formula  symmetry  system  method  remark  result  measured
Co2Ag2Ru  I4mm  -  DFT (PBEsol)  -  theoretical energy band gap 0.0 eV  -
Ta2S5  Cmmm  -  r2SCAN meta-GGA  -  formation energy from the elements -0.8 eV atom⁻¹  -
TiAg3  I4/mmm  -  TM  -  magnetic moment 0.2 μB/atom  -
MgCd2S3  P3m1  -  GW (G0W0 from PBE)  -  theoretical lowest direct band-gap energy E_dir 2.600 eV  -
Ti4Pd  I4/mmm  -  DFT (PBEsol)  -  density of states within about 0.2 eV of the Fermi energy 1.363 states/eV per atom  -
Ag8In3Sn  R3m  -  HSE06 hybrid DFT  -  formation energy from the elements 0.0 eV atom⁻¹  -
beta-SnSe  -  at 2 GPa  HISS  -  theoretical lowest direct band-gap energy E_dir 0.748 eV  SnSe (orthorhombic (GeS-type, Pnma)) at ambient pressure: smallest direct gap = 1.07 eV (single crystal, 20 K, photoreflectance)
IrCo3  Imm2  +1.6% biaxial strain in the (001) plane  HSE06 hybrid DFT  -  theoretical energy band gap 0.0 eV  -
Nb2SN  P63/mmc  -  DFT (PBEsol)  without LO-TO splitting  top zone-centre optical mode 541 cm^-1  -
BaSrBi4O12  C2/m  -  HSE06 hybrid DFT  -  theoretical energy band gap 2.7 eV  -
Y2Ga2Se  R-3m  -  HSE06 hybrid DFT  -  theoretical energy band gap 0.0 eV  -
V2CrRh9  P4/mmm  -  r2SCAN meta-GGA  -  elastic stiffness coefficient c13 183.4 GPa; elastic stiffness coefficient c33 415.5 GPa; elastic stiffness coefficient c44 199.0 GPa; largest local spin magnetic moment μ_spin 2.758 μB; polycrystalline Poisson's ratio ν (Hill average) 0.244; polycrystalline longitudinal sound velocity 6.538 km/s  -
perovskite SrBiO3  -  -  DFT (PBEsol)  -  theoretical lowest direct band-gap energy E_dir 1.017 eV  -
MnAu6Ag2  C2/m  -1.2% biaxial strain in the (100) plane  DFT (PBEsol)  -  density of states within about 0.2 eV of the Fermi energy 0.298 states/eV per atom; spin polarization near the Fermi level -3.59 %; largest local spin magnetic moment μ_spin 4.056 μB; energy difference ΔE with respect to the unstrained lattice 2.788 meV/atom; average in-plane stress (tensile positive) -2.162 GPa  -
CsVCl3  P63/mmc  -  AM05+U+SOC  -  max. abs. orbital moment on a single atom 0.037 μB  -
LiNaBi2Se4  P2/m  -  r2SCAN meta-GGA  -  volume 26 Å³/atom  -
CuPS3  P42/mnm  -  WC  doubtful: it includes the strain energy of another functional's geometry  formation energy from the elements -0.3 eV atom⁻¹  -
PbPo  F-43m  -  PBEsol+SOC  -  theoretical energy band gap 0.0 eV  -
Fe7SnAl4  P-3m1  on the lattice of Fe7GaAl4  HISS  -  theoretical energy band gap 0.0 eV  -
Sn4TeS7  P3m1  -  HISS  -  m_e* 0.43 m0  -
MgSn2I6  C2/m  -  DFT-LDA  -  hole effective mass m_h* harmonically averaged over directions 1.085 m0  -
NbRh  Pmma  -  RPA@r2SCAN  -  formation energy from the elements -0.4 eV atom⁻¹  -
TiSiGe  Fdd2  +1% uniaxial strain along [100]  DFT (PBEsol)  doubtful  energy difference ΔE with respect to the unstrained lattice 0.859 meV/atom  -
Cr4Al3  I4/mmm  -0.8% biaxial strain in the (001) plane  r2SCAN meta-GGA  doubtful  magnetic moment 0.2 μB/atom  -